Simulation summary

When Cd2SeTe (Cm) is calculated with DFT-PBEsol, the calculated bandgap energy is 0.32 eV.
We ran PBE+U on SrLaCrO4 (P2_12_12_1) and found that its total magnetic moment per atom is 0.00 μ_B/atom.
We ran DFT-PBE on FePdB2 (Amm2) (+2.4% equibiaxial strain in (001), other strain components zero) and found that its electronic density of states near the Fermi level (within about 0.2 eV) is 0.417 states/eV per atom, its mean Fermi velocity ⟨vF⟩ is 3.381 10⁵ m/s, its near-EF spin polarization is -23.67 %, its maximum spin magnetic moment on a single atom is 1.641 μ_B and its average in-plane stress (tensile positive) is 11.19 GPa.
In experiments on GeTe (Fm-3m), the volume is 27.27 Å³/atom (diffraction). We ran DFT (LDA) on rhombohedral germanium telluride and found that its volume is 26.1 A^3/atom.